Calculated properties

According to DFT (PBE), α′-FeCo has a volume of 11.5 A^3/atom. In experiments on it, the volume is 11.66 Å³/atom (diffraction).
At the DFT (PBEsol) level, rhombohedral ordered Ga₀.₆₂₅Al₀.₃₇₅P₀.₅As₀.₅ (space group R3m) ((10-10) plane strained biaxially by +2%) shows a volume of 22.1 A^3/atom.
At the DFT (PBE) level, Li2GaAlGe2 (space group R3m) shows a cell length a of 4.274 Å, a c-axis lattice parameter of 20.91 Å, a crystallographic density Dx of 3.852 g/cc, a mean nearest-neighbour distance of 2.609 Å, a shortest Al–neighbor distance in the first coordination shell of 2.605 Å and a largest Al–ligand distance in the first coordination shell of 2.610 Å.
At the PET-OMAD-S (machine-learned potential) level, MgW (space group Cmmm) (remark: without LO-TO splitting) shows a highest-frequency Γ mode without LO–TO splitting of 287 cm⁻¹.